Simulation summary

[PBEsol] SiGe (space group P-6m2): Θ_D (elastic) = 449.5 K
[PET-OMat-S (machine-learned potential)] Sn3Si5Ge8 (space group Cm), Cm order with 50% unlike pairs: Θ_D (elastic) = 334.4 K
[PW91] YGa2 (space group P6/mmm): Θ_D (elastic) = 350.9 K
[PBE] Zn3STe2 (space group P3m1): Θ_D (elastic) = 241.3 K
[PBEsol] cubic BZO (space group Pm-3m): Θ_D (elastic) = 534.7 K [observed: Debye temperature = 544 K (from elastic constants, ultrasonic pulse echo)]
[PBE] TiVC2 (space group P4/mmm): Θ_D (elastic) = 948.5 K
[MACE-MPA-0 (machine-learned potential)] Ga3AlP2Sb2 (space group Amm2): Θ_D (elastic) = 304.9 K
[LDA] In3P2As (space group I-4m2): Θ_D (elastic) = 281.3 K
[PBE] LaGaAl2O6 (space group R3): Θ_D (elastic) = 572.2 K
[GFN1-xTB (tight binding)] In3Al2P5 (space group Imm2): Θ_D (elastic) = 321.6 K
[PET-OMat-S (machine-learned potential)] HgMnS2 (space group Cm) (remark: doubtful): Θ_D (elastic) = 196.1 K
[PET-OMAD-S (machine-learned potential)] B4PAsSb2 (space group Cm): Θ_D (elastic) = 544.5 K
[GFN1-xTB (tight binding)] In2PAs (space group Pm): Θ_D (elastic) = 213.5 K
[PBEsol] Li2RhAl (space group F-43m): Θ_D (elastic) = 415.2 K
[PBEsol] niobium(IV) carbide (space group P-6m2): Θ_D (elastic) = 550.8 K [observed: NbC (NaCl type, Fm-3m): Debye temperature = 637 K (298 K, diffraction, X-ray Debye-Waller factors)]
[PET-MAD-S 1.6 (machine-learned potential)] LiAsSe2 (space group P4/mmm): Θ_D (elastic) = 303.5 K
[revPBE+D3] Sr2CaO3 (space group P-3m1): Θ_D (elastic) = 486.1 K
[PET-OMAD-S (machine-learned potential)] Al4P3As (space group Amm2): Θ_D (elastic) = 463.5 K
[PET-MAD-S 1.6 (machine-learned potential)] In4GaAlN6 (space group Cm): Θ_D (elastic) = 468.3 K
[PBE+D3(BJ)] Cd2SnZnO4 (space group Amm2): Θ_D (elastic) = 248.7 K
[GFN1-xTB (tight binding)] Ag3Cl2Br (space group I4/mmm): Θ_D (elastic) = 127.3 K
[PBE] Zn4SSe2Te (space group P3m1): Θ_D (elastic) = 261.3 K
[PBEsol] InGaSbAs (space group Pmm2): Θ_D (elastic) = 242.8 K
[Stillinger-Weber (force field)] zinc telluride (space group P6422) (remark: doubtful: it relaxed to a cell whose proportions differ from the given one's by over 8%): Θ_D (elastic) = 187.7 K [observed: ZnTe (F-43m): Debye temperature = 223 K]